First-principles data

- chalcopyrite silver aluminum selenide (No. 122), ε = +1.6% along [110], all other strain components zero: DFT-PBEsol theoretical band gap Eg 1.03 eV [observed: unstrained AgAlSe2 (I-42d): band gap 2.55 eV]
- GeSb₂Se₂Te₂ (No. 166), at 0.5 GPa: DFT-PBEsol theoretical band gap Eg 0.00 eV
- Tl₂Ta₃S₆ (No. 155): DFT-HSE06 theoretical band gap Eg 0.00 eV
- Ga₂Sn₄S (No. 12): DFT-r2SCAN theoretical band gap Eg 0.00 eV
- Pb2ZnGe2O7 (P-421m): DFT-HSE06 theoretical band gap Eg 3.55 eV
- W₂SO₅ (No. 99), applied [001]–[110] shear of +2.4%: DFT (LDA) theoretical band gap Eg 0.42 eV
- Ge₃Bi₂Te₆ (No. 160), at 0.5 GPa: vdW-DF theoretical band gap Eg 0.00 eV [observed: Ge3Bi2Te6 (R-3m) at ambient pressure: band gap 0.24 eV (0 K)]
- gold monosulfide (No. 12): N12-SX theoretical band gap Eg 1.19 eV
- C₅H₈F₄N₂O (No. 15), at 1.5 GPa: GLLB-SC theoretical band gap Eg 6.99 eV
- AlLiCu₄ (No. 12): MVS theoretical band gap Eg 0.00 eV
- SnAl₂Si₃O₁₁ (No. 1): HSE06+D3(BJ) theoretical band gap Eg 4.20 eV
- C₁₄H₄Br₁₀ (No. 2), at 1 GPa: DD-RSH-CAM theoretical band gap Eg 4.73 eV
- potassium hexachlorocadmate (No. 167), biaxially strained by +3% in the (0001) plane: OFR2 theoretical band gap Eg 4.10 eV
- zinc aluminum selenide (No. 166), biaxially strained by +2% in the (0001) plane: HSE06+D3 theoretical band gap Eg 1.77 eV [observed: unstrained ZnAl2Se4 (I-4): band gap 3.68 eV (single crystal, 10 K, direct, from A exciton series limit, E||c, excitonic reflection spectra)]
- In3GaTe3Se (Cm), +1.5% uniaxial strain along [010], other dimensions held: DFT (LDA) theoretical band gap Eg 0.00 eV
- CsCl-type AuTi: HSEsol theoretical band gap Eg 0.00 eV
- Mo₂ZrSiC₄ (No. 156), biaxially strained by +0.5% in the (112̄0) plane: TM theoretical band gap Eg 0.00 eV
- MoCrB₂ (No. 38): M06-SX theoretical band gap Eg 0.00 eV
- C₆N₆O₃ (No. 14), at 4 GPa: DFT (LDA) theoretical band gap Eg 3.45 eV
- TeSe3O8 (Pm), -1% uniaxial strain along [010]: rev-vdW-DF2 theoretical band gap Eg 3.30 eV
- LaRuC2 (Amm2): PBEsol+DMFT theoretical band gap Eg 0.00 eV
- SnAu₂Sb (No. 26): DFT-r2SCAN theoretical band gap Eg 0.00 eV
- C₁₆H₆N₄O₄ (No. 4), at 1.5 GPa: PBE0 theoretical band gap Eg 2.54 eV
- Sr2SnGeP4 (I-4): TASK theoretical band gap Eg 1.67 eV
- TeAsI (P21/m), +2.4% biaxial strain in the (100) plane, other dimensions held: evGW@r²SCAN theoretical band gap Eg 1.50 eV
- W₆Ti₃Hf₅ (No. 6): HSE12s theoretical band gap Eg 0.00 eV
- magnesium metasilicate post-perovskite (No. 63): DD-RSH-CAM theoretical band gap Eg 8.97 eV [observed: MgSiO3 (enstatite, Pbca): band gap 8.8 eV (300 K, normal-incidence specular reflectance)]
- Pb3GeS2Se2 (Cmmm): DFT-PBEsol theoretical band gap Eg 0.00 eV
- Al₃In₄Sb₇ (No. 160), biaxially strained by +1.5% in the (0001) plane: DFT-r2SCAN theoretical band gap Eg 0.49 eV
- MgPb3S4 (C2/m), +2% biaxial strain in the (001) plane: AK13 theoretical band gap Eg 2.20 eV
- Al₄GaInSb₄P₂ (No. 8): DFT-r2SCAN theoretical band gap Eg 0.40 eV
- PtCu3Al6 (P3m1): r²SCAN-L theoretical band gap Eg 0.00 eV